Computed values

crystal	symmetry	case	measured	functional	remark	result
Hf2ZrAgN	P4/mmm	neutral B interstitial, 30-atom cell	-	r²SCAN+SOC	-	DOS near E$_{F}$ (about ±0.4 eV) 0.446 states/eV per atom
PtSnNb$_{2}$S$_{8}$	Pm	2D slab, layer count 1	-	mBEEF	-	DOS near E$_{F}$ (about ±0.2 eV) 0.334 states/eV per atom
Hf$_{5}$Fe$_{2}$Au	I4/mcm	neutral vacancy on the iron sublattice, vs. pure elements, 32 atoms/cell	-	PBEsol	-	defect formation energy 1.80 eV
YTaO4	Pmn21	-	YTaO4 (P2/c): volume 12.25 Å³/atom (diffraction)	r²SCAN+SOC	-	average volume per atom 12.7 Å3/atom
GeSi5	P-6m2	As substituting for Si (site 2 of 5), 1 in 40	-	PBEsol	-	calculated electronic gap between occupied and empty levels 0.000 eV
In$_{5}$AlP$_{2}$As$_{4}$	P3m1	neutral vacancy on the phosphorus sublattice (next to 4 In), simulation box of 48 atoms	-	r2SCAN	doubtful: the moment doesn't fit the electron count, so bands are partly filled on this k-mesh	total spin moment per cell 0.556 Bohr magnetons; largest local spin magnetic moment μ$_{spin}$ 0.040 Bohr magnetons
SrCaNiZn	R3m	-	-	r2SCAN	-	calculated band gap 0.00 eV
ordered Hf$_{0.25}$Ti$_{1.75}$CN	R3m	iron on the titanium site (site 4 of 7), 4.76% Fe-doped	-	r2SCAN	-	DOS near E$_{F}$ (about ±0.4 eV) 0.280 states/eV per atom; spin polarization P close to the Fermi level -4.09 %; total spin moment per cell 4.412 Bohr magnetons; largest local spin magnetic moment μ$_{spin}$ 3.406 Bohr magnetons
In$_{3}$Te(001)	Pnma	12.9 Å thick film	-	PET-OMAD-S (machine-learned potential)	-	surface energy per unit area 0.29 J/m²
RuPtNi$_{3}$Al$_{5}$	P4mm	zinc on the aluminum site (site 2 of 5), substituted fraction x = 1/20	-	TM	-	DOS near E$_{F}$ (about ±0.4 eV) 0.424 states/eV per atom
HfRh2Zn	Fm-3m	neutral Zn vacancy, 32-atom cell	-	HSE06	-	DOS near E$_{F}$ (about ±0.4 eV) 0.180 states/eV per atom
ScZr$_{2}$Rh$_{4}$Zn(11-20)	R-3m	11.2 Å thick film	-	PET-MAD-S 1.6 (machine-learned potential)	-	surface energy per unit area 1.76 J/m²